Ni2HfSi in Pnma
functional: r²SCAN
K0: 196 GPa

Pb31VSe32 in Pm-3m
functional: LDA
K0: 59 GPa

K2MgSnO4 in I-4
functional: r²SCAN
K0: 51 GPa

TiNbB4 in P6/mmm
functional: r²SCAN+rVV10
K0: 281 GPa

Sb2S in P-3m1
functional: r²SCAN+rVV10
K0: 36 GPa

Co7PtSi16 in Fm-3m
functional: r²SCAN
K0: 197 GPa

AgCu8Hg4Si3Te8Se8 in C2
functional: r²SCAN+rVV10
K0: 59 GPa

Sc2SnO2 in I4/mmm
functional: r²SCAN+rVV10
K0: 83 GPa

hexagonal Y3Ge5 in P-62c
functional: r²SCAN
K0: 82 GPa

TbMnO3 in Pnma
functional: r²SCAN
K0: 174 GPa
expt.: bulk modulus 188 GPa (orthorhombic, 298 K, Birch-Murnaghan fit, K0' free, high-pressure synchrotron XRD)

TiNi2B4 in Immm
functional: r²SCAN
K0: 264 GPa

ScPt8 in I4/mmm
functional: r²SCAN+rVV10
K0: 258 GPa

rhombohedral CdTiO3
functional: r²SCAN
K0: 171 GPa
expt.: CdTiO3 (phase not stated): bulk modulus 214 GPa

Ba3SrTa2O9 in P-3m1
functional: r²SCAN
K0: 109 GPa

Tb4ZnSe3 in I4/mmm
functional: r²SCAN
K0: 77 GPa

α-MoB2 in P6/mmm
functional: r²SCAN
K0: 314 GPa
expt.: bulk modulus 317 GPa (powder, synchrotron XRD in a diamond anvil cell to 32.1 GPa)